Computed values

KFeCr₂O₈ (space group C2/m) was studied in DFT-PBE, where its net spin moment equals 0.42 μB per atom.

Within DFT-r2SCAN, MgAuAl (space group F4̄3m) is found to have a near-Fermi-level density of states (DOS, window half-width ≈ 0.2 eV) of 0.385 states/eV per atom and an avg. Fermi velocity vF of 10.59 10⁵ m/s.

HfZrO₄ (space group Pc) ((001) plane strained biaxially by +1%) was studied in PET-OMat-S (machine-learned potential), where its volume per atom equals 11.6 Å3/atom.

CaCdZn₁₀ (space group P6/mmm) ([112̄0] axis strained uniaxially by +2.4%) was studied in DFT-r2SCAN, where its near-Fermi-level density of states (DOS, window half-width ≈ 0.4 eV) equals 0.312 states/eV per atom and its uniaxial tensile stress (negative in compression) equals 0.130 GPa.

Ba₄Sc₂Ni₂O₉ (space group Fmmm) was studied in DFT-r2SCAN, where its net spin moment equals 0.00 μB per atom.

NbTa3O8 (space group Cm) was studied in DFT-PBEsol, where its density ρ equals 8.209 g/cc, its average nearest-neighbour interatomic distance equals 1.956 angstrom, its lattice parameter a equals 12.20 angstrom, its unit-cell edge length b equals 4.069 angstrom, its cell parameter along the c axis equals 6.533 angstrom and its lattice parameter β (conventional cell) equals 107.7 °.

When unstrained CdTe (F-43m) is measured, the volume is 34.01 Å³/atom (diffraction). Within Stillinger-Weber (force field), wurtzite CdTe (space group P6₃mc) ((0001) plane strained biaxially by -1%) is found to have a volume per atom of 34.0 Å3/atom.

Within DFT-PBE, Li₅SbO₅ (space group C2/m) ([001] axis strained uniaxially by -3%) is found to have a harmonic average of the effective mass of holes over crystal directions of 1.408 mₑ, a strain energy per atom of 5.287 meV atom⁻¹ and a uniaxial tensile stress (negative in compression) of -5.664 GPa.

Within PET-OMAD-S (machine-learned potential), SnSi₂ (space group P3̄m1) is found to have a volume per atom of 24.5 Å3/atom.

Within DFT-r2SCAN, Bi3Fe2CoO9 (space group C2/m) is found to have a largest single-site spin moment (m_max) of 3.980 μB.

LuGa₂AlO₆ (space group R3) was studied in HSE06@PBE, where its calculated band gap equals 5.33 eV.

Within r²SCAN+rVV10, PbSrZr₂O₆ (space group Amm2) is found to have a calculated direct gap Eg,dir of 4.033 eV.

Within PET-MAD-S 1.6 (machine-learned potential), WNbCo₆ (space group P4/mmm) ((001) plane strained biaxially by +1.2%) is found to have a strain energy per atom of 4.179 meV atom⁻¹ and an average in-plane stress (σxx + σyy)/2 (tensile > 0) of 4.780 GPa.

Within MACE-MPA-0 (machine-learned potential), Na₂Ga (space group I4/mcm) (at the lattice parameters of Na₂Au) (remark: without LO-TO splitting) is found to have a highest optical phonon frequency at Γ of 177 1/cm.

Experimentally, unstrained MoN (P63mc) has a volume of 10.01 Å³/atom (diffraction). MoN (space group P6₃/mmc) ([0001] axis strained uniaxially by -4.5%) was studied in PET-OMAD-S (machine-learned potential), where its volume per atom equals 9.7 Å3/atom.

Nb₄AlC₃ MAX phase was studied in DFT (LDA), where its near-Fermi-level density of states (DOS, window half-width ≈ 0.4 eV) equals 0.291 states/eV per atom.

Ba₂ZrTiO₆ (space group Pmm2) ([001] axis strained uniaxially by +0.75%) was studied in DFT-PBEsol (remark: doubtful), where its harmonic average of the effective mass of holes over crystal directions equals 1.296 mₑ.

AgLiTaNbO6 (space group R3) was studied in MACE-MPA-0 (machine-learned potential), where its formation energy equals -2.39 eV/atom.

Within PET-OMat-S (machine-learned potential), Li₄InVO₆ (space group Cm) is found to have a B0 of 53 GPa.

When CaBr2 (Pnnm) is measured, the volume is 32.74 Å³/atom (diffraction). rutile-type CaBr₂ was studied in DFT-r2SCAN, where its volume per atom equals 33.8 Å3/atom.

Ga4Se3S (space group R3m) was studied in BLYP+D3(BJ), where its harmonic average of the effective mass of holes over crystal directions equals 0.176 mₑ, its VRH shear modulus G equals 26.12 GPa, its E_VRH equals 64.90 GPa, its single-crystal elastic constant C11 equals 96.57 GPa and its single-crystal elastic constant C12 equals 23.71 GPa.

Eu₃Pd₁₂Ag₈P₆ (space group Fm3̄m) was studied in PBE+U, where its volume per atom equals 17.7 Å3/atom.

Within DFT-PBEsol, MgAl4GeN6 (space group Cm) (on the lattice of MgAl4ZrN6) is found to have a calculated direct gap Eg,dir of 2.607 eV.

Measurements on unstrained MgSiN2 (wurtzite-derived orthorhombic, Pna21) find a highest zone-centre phonon of 1026 cm⁻¹ (powder, Raman). MgSiN₂ (space group P3m1) ((0001) plane strained biaxially by +0.5%) was studied in RPBE (remark: without LO-TO splitting), where its highest optical phonon frequency at Γ equals 1010 1/cm.

Within MACE-MPA-0 (machine-learned potential), Mg₃Zn₅O₈ (space group P3m1) (P3m1 atomic arrangement with 25% mixed pairs) is found to have a formation energy of -2.02 eV/atom.

CsCl-type CuZr was studied in LAK, where its near-Fermi-level density of states (DOS, window half-width ≈ 0.2 eV) equals 1.461 states/eV per atom and its avg. Fermi velocity vF equals 2.744 10⁵ m/s.

ZrVN₂ (space group P3̄m1) was studied in DFT-PBEsol, where its min. optical phonon freq. at Γ (imag. as negative) equals 183.8 1/cm.

Within DFT-PBEsol, a two-dimensional crystal of InS is found to have a min. optical phonon freq. at Γ (imag. as negative) of 44.34 1/cm.

As measured, HfSiO4 (hafnon (zircon structure), I41/amd) has a formation enthalpy of -2050.6 kJ/mol (298 K, drop solution calorimetry). Within SCAN, HfSiO₄ (space group Ima2) (remark: doubtful: it includes the strain energy of another functional's geometry) is found to have a formation energy of -3.26 eV/atom.

Within PET-MAD-S 1.6 (machine-learned potential), TiRuC (space group P-62m) is found to have a volume per atom of 11.0 Å3/atom.

Within DFT-r2SCAN, CdZnO₂ (space group P3m1) ((0001) plane strained biaxially by -1.5%) is found to have a lattice parameter a of 3.344 angstrom, a cell parameter along the c axis of 22.87 angstrom, a density ρ of 6.292 g/cc, an average nearest-neighbour interatomic distance of 2.038 angstrom, a shortest bond length from O to its first coordination sphere of 1.936 angstrom and a longest O bond length in the first coordination shell of 2.202 angstrom.

Within PET-OMat-S (machine-learned potential), In₂YAl₃N₆ (space group Cm) ((001) plane strained biaxially by -0.5%) is found to have a strain energy per atom of 0.533 meV atom⁻¹ and an average in-plane stress (σxx + σyy)/2 (tensile > 0) of -1.274 GPa.